{"formula": "CsRe2P2", "sg": "I4/mmm", "xc": "r2SCAN", "wavenumber of the lowest-lying optical phonon at the Brillouin zone centre (negative if imaginary) [cm-1]": 61.77}
{"formula": "MoNiP2", "sg": "P-3m1", "case": "(0001) plane strained biaxially by -0.8%", "xc": "PBEsol", "strain along the (0001) plane normal [%]": 0.681}
{"formula": "HfGeO4", "sg": "P-4m2", "xc": "r2SCAN", "remark": "doubtful", "reciprocal of the direction-averaged inverse hole effective mass [m₀]": 1.582}
{"formula": "TaCo2Ag", "sg": "P4/mmm", "xc": "PBE", "lattice parameter a [Å]": 4.019, "c lattice constant [Å]": 3.380, "theoretical density [g cm⁻³]": 12.37, "⟨dNN⟩ [Å]": 2.626}
{"formula": "ordered W0.25Mo0.75S2", "sg": "Imm2", "case": "+3.6% [100]/[001] shear strain", "xc": "GFN1-xTB (tight binding)", "remark": "doubtful: it relaxed to a cell whose proportions differ from the given one's by over 8%", "me* [m₀]": 0.83}
{"formula": "In2AuGaP4", "sg": "Pmm2", "xc": "PBEsol", "atomic volume [Å^3/atom]": 22.8}
{"formula": "Ba2HfO4", "sg": "I4/mmm", "xc": "PET-MAD-S 1.6 (machine-learned potential)", "Voigt–Reuss–Hill shear modulus [GPa]": 65.04, "aggregate Young's modulus Y (VRH) [GPa]": 164.4, "single-crystal elastic constant C11 [GPa]": 238.6, "single-crystal elastic constant C12 [GPa]": 54.42, "single-crystal elastic constant C13 [GPa]": 65.44, "single-crystal elastic constant C33 [GPa]": 198.3}
{"formula": "RuPtAg2Al8", "sg": "C2", "case": "using the RuPtCu2Al8 cell parameters", "xc": "r2SCAN", "D(E) averaged from about 0.4 eV below to about 0.4 eV above EF [states/eV per atom]": 0.396}
{"formula": "ordered Ba0.5Sr0.5Pt5", "sg": "P6/mmm", "xc": "LDA", "D(E) averaged from about 0.4 eV below to about 0.4 eV above EF [states/eV per atom]": 0.753}
{"formula": "TaMoSe3Te", "sg": "P3m1", "xc": "LDA", "D(E) averaged from about 0.2 eV below to about 0.2 eV above EF [states/eV per atom]": 0.585}
{"formula": "delafossite LuAgO2", "sg": "R-3m", "xc": "HSE06@PBE", "computed lowest direct band-gap energy E_dir [eV]": 4.489}
{"formula": "TaNbO4", "sg": "Cmmm", "xc": "PBE", "lattice parameter a [Å]": 7.029, "b-axis length [Å]": 7.034, "c lattice constant [Å]": 2.905, "theoretical density [g cm⁻³]": 7.811, "⟨dNN⟩ [Å]": 2.029, "shortest Nb nearest-neighbour distance [Å]": 2.042}
{"formula": "TiMoSi4", "sg": "F222", "xc": "r2SCAN+rVV10", "D(E) averaged from about 0.2 eV below to about 0.2 eV above EF [states/eV per atom]": 0.315}
{"formula": "MoAl2", "sg": "I4/mmm", "xc": "PBE", "single-crystal elastic constant C44 [GPa]": 79.75}
{"formula": "Sb2O3", "sg": "Pccn", "case": "-0.5% biaxial strain in the (010) plane", "xc": "PBEsol", "atomic volume [Å^3/atom]": 16.3, "measured": "unstrained Sb2O3 (Pccn): volume 16.50 Å³/atom (diffraction)"}
{"formula": "gamma TiAl", "xc": "r2SCAN", "D(E) averaged from about 0.2 eV below to about 0.2 eV above EF [states/eV per atom]": 0.796}
{"formula": "Ti2Nb3VN6", "sg": "P3m1", "xc": "PBEsol", "atomic volume [Å^3/atom]": 9.8}
{"formula": "ordered SnS0.5Se0.5", "sg": "Pmm2", "xc": "LDA", "computed bandgap [eV]": 0.00}
{"formula": "La2Ge", "sg": "P63/mmc", "xc": "PW91", "D(E) averaged from about 0.2 eV below to about 0.2 eV above EF [states/eV per atom]": 1.421}
{"formula": "Ga2AlAsSb2", "sg": "Imm2", "xc": "PET-MAD-S 1.6 (machine-learned potential)", "Debye temperature derived from elastic moduli [K]": 284.9}
{"formula": "AlB2-type MgB2", "sg": "P6/mmm", "xc": "PBEsol", "lattice parameter a [Å]": 3.066, "c lattice constant [Å]": 3.491, "theoretical density [g cm⁻³]": 2.684, "⟨dNN⟩ [Å]": 2.009, "measured": "a = 3.083, c = 3.52 Å (polycrystal, from 98% crystalline boron), density 2.55 g/cm³ (AlB2 type, theoretical density)"}
{"formula": "W2MoSi6", "sg": "C222", "case": "-1% biaxial strain in the (001) plane", "xc": "PBE", "lattice parameter a [Å]": 4.570, "b-axis length [Å]": 7.925, "c lattice constant [Å]": 6.681, "theoretical density [g cm⁻³]": 8.676, "⟨dNN⟩ [Å]": 2.580, "shortest Si nearest-neighbour distance [Å]": 2.574}
{"formula": "ordered Ta0.5Nb0.5N", "sg": "Imm2", "xc": "PBE", "me* [m₀]": 0.47}
{"formula": "LaHfTaO6", "sg": "P312", "xc": "PET-OMat-S (machine-learned potential)", "wavenumber of the lowest-lying optical phonon at the Brillouin zone centre (negative if imaginary) [cm-1]": 70.22}
{"formula": "Na2HfMoO6", "sg": "R3", "xc": "PBEsol", "formation energy from the elements [eV per atom]": -2.52}
{"formula": "ordered Hf0.5Zr0.5Cl4", "sg": "P2", "case": "4 GPa", "xc": "PBE+rVV10L", "computed lowest direct band-gap energy E_dir [eV]": 3.221}
{"formula": "LiSc", "sg": "P4/nmm", "case": "P4/nmm chemical order, 50% hetero-pairs", "xc": "LDA", "remark": "doubtful: it includes the strain energy of another functional's geometry", "ΔE relative to the P4/nmm ordered structure (17% unlike pairs) [meV/atom]": 109.8}
{"formula": "EuGaAl3", "sg": "I-4m2", "case": "(001) plane strained biaxially by +1%", "xc": "SevenNet-l3i5 (machine-learned potential)", "energy difference ΔE with respect to the unstrained lattice [meV/atom]": 0.898, "avg. in-plane stress (+ = tension) [GPa]": 0.659}
{"formula": "Li3Mg3Ag2", "sg": "Amm2", "xc": "PBE+D4", "D(E) averaged from about 0.2 eV below to about 0.2 eV above EF [states/eV per atom]": 0.331}
{"formula": "Pd2SeTe", "case": "sheet", "xc": "r2SCAN", "formation energy from the elements [eV per atom]": -0.16}
{"formula": "Rb2CuAsCl6", "sg": "P-3m1", "xc": "PBEsol", "me* [m₀]": 0.57}
{"formula": "Rh3Te8", "sg": "R-3", "xc": "r2SCAN", "computed bandgap [eV]": 0.00}